Simulation summary

Hf2CoNi3Si4 [C222]; LDA; density of states within about 0.4 eV of the Fermi level: 0.594 states/eV per atom; spin polarisation near the Fermi level: -1.59 %; largest spin moment on one atom: 0.361 μB
trigonal TiSnS4 [P-3m1, trigonal]; PBE+D3(BJ); lattice constant a: 3.531 Å; lattice constant c: 11.32 Å
HfZrS2TeSe, 2D sheet; HSE06; ionization potential: 5.7 eV
3R-MoS2 [R3m], sheet, 4 layers; PBE+D3(BJ) (remark: doubtful); ionization potential: 5.1 eV [experiment: MoS2 (2H monolayer, P63/mmc): ionisation energy 6.02 eV (monolayer, UPS)]